DFT results

Q: What does DFT-LDA give for B1 RbF?
A: The ε_s is 6.2.
In the lab, it shows a static permittivity of 6.48 (NaCl type).

Q: What does r2SCANh give for Ag5SbS4 [Cmc21]?
A: The heat of formation is -0.21 eV atom⁻¹.

Task: estimate the RPBE result for L12 ZrRh₃ [Pm-3m, No. 221].
Answer: rigidity modulus μ of the isotropic aggregate 106 GPa, tensile modulus (isotropic) 271 GPa, ν_iso 0.272, stiffness matrix element C11 298 GPa, stiffness matrix element C12 148 GPa and stiffness matrix element C13 148 GPa

Task: estimate the BEEF-vdW result for dwornikite (NiSO₄·H₂O).
Answer: unit-cell edge length a 6.889 Å, unit-cell edge length b 7.788 Å, c-axis length 7.550 Å and lattice parameter β 116.29 °
In the lab, NiSO4·H2O (C2/c) shows a = 6.829, b = 7.605, c = 7.463 Å (monoclinic kieserite type (alpha), single crystal, 293 K, C2/c setting, single-crystal XRD, on the paper's own axes).

Task: estimate the HSE06 hybrid DFT result for andradite (Ca₃Fe₂Si₃O₁₂).
Answer: heat of formation -2.79 eV atom⁻¹
When it is measured, the formation enthalpy is -5761.6 kJ/mol (andradite, 298 K).

Task: estimate the PBE0 result for NaVSi₂O₆ [C2/c, No. 15].
Answer: computed VBM–CBM gap 4.15 eV

Q: What does HSE06 hybrid DFT give for CsVO3 [Pbcm] (remark: it relaxed far from the starting structure)?
A: The unit-cell edge length a is 5.877 Å, the unit-cell edge length b is 13.247 Å and the c-axis length is 5.688 Å.
Measurements on it find a = 5.393, b = 12.249, c = 5.786 Å (diffraction, on the paper's own axes).

Q: What does SCAN give for tetragonal TlSe?
A: The v_L is 2.34 km s⁻¹, the shear wave velocity is 1.24 km s⁻¹ and the Debye characteristic temperature is 132 K.
In the lab, it shows a Debye temperature of 180 K (tetragonal).

Task: estimate the r2SCAN meta-GGA result for antifluorite Na2Se [Fm-3m].
Answer: heat of formation -1.26 eV atom⁻¹
In the lab, it shows a formation enthalpy of -332.2 kJ/mol (powder, 298.15 K, aqueous solution calorimetry).

Q: What does BEEF-vdW give for dimorphite (As4S3) [Pnma]?
A: The heat of formation is -0.14 eV atom⁻¹.

Task: estimate the r2SCAN meta-GGA result for AgBiP₂S₆ [P-1, No. 2].
Answer: heat of formation -0.34 eV atom⁻¹

Task: estimate the r2SCAN+rVV10 result for NaInSe₂ (sodium indium selenide) [R-3m, No. 166].
Answer: average volume per atom 23.7 Å³ per atom
As measured, it has a volume of 23.79 Å³/atom (diffraction).

Task: estimate the r2SCAN+U result for ZnMn₂O₄ (zinc manganese oxide) [I4₁/amd, No. 141] (remark: in its own antiferromagnetic order).
Answer: magnetic moment per atom 0.00 μB/atom

Q: What does SCAN give for tetragonal SrC2 [I4/mmm]?
A: The unit-cell edge length a is 4.069 Å and the c-axis length is 6.784 Å.
Experiment gives SrC2 (I4/mmm) a = 4.1, c = 6.68 Å (C11, CaC2 type).

Task: estimate the r2SCAN+D4 result for delafossite LaCuO₂ [R-3m, No. 166].
Answer: unit-cell edge length a 3.841 Å and c-axis length 16.867 Å
Measurements on LaCuO2 (R-3m) find a = 3.833, c = 17.092 Å (delafossite).

Task: estimate the rVV10 result for joegoldsteinite (MnCr₂S₄).
Answer: average volume per atom 18.3 Å³ per atom
In the lab, it shows a volume of 18.45 Å³/atom (diffraction).

Task: estimate the r2SCAN-L result for NdPt2 [Fd-3m].
Answer: unit-cell edge length a 7.809 Å
When it is measured, a = 7.694 Å (diffraction).

Q: What does HSE06+D3 give for fluorite UO₂?
A: The unit-cell edge length a is 5.419 Å.
When it is measured, a = 5.458 Å (CaF2 type).

Task: estimate the MS2 result for lillianite Pb₃Bi₂S₆.
Answer: average volume per atom 25.8 Å³ per atom
Measurements on it find a volume of 25.89 Å³/atom (diffraction).

Task: estimate the GGA-PBE result for beta-SrCN₂.
Answer: unit-cell edge length a 4.004 Å and c-axis length 15.149 Å
Experimentally, it has a = 3.973, c = 15.028 Å (293 K, diffraction).

Q: What does vdW-DF2 give for Tl₂BiP₂S₇ [C2/c, No. 15]?
A: The average volume per atom is 29.1 Å³ per atom.
Experiment gives it a volume of 25.30 Å³/atom (175 K, diffraction).

Q: What does rVV10 give for SrMn₂As₂ (strontium manganese arsenide) [P-3m1, No. 164]?
A: The average volume per atom is 22.6 Å³ per atom.

Task: estimate the B3LYP result for beta-PbO2 [P42/mnm].
Answer: computed VBM–CBM gap 0.29 eV
Experimentally, it has an optical gap of 1.7 eV (β).

Task: estimate the HSE06 hybrid DFT result for Cs₂AgInCl₆ double perovskite.
Answer: unit-cell edge length a 10.621 Å
Experimentally, it has a = 10.47 Å (cubic double perovskite (elpasolite), 300 K, powder XRD).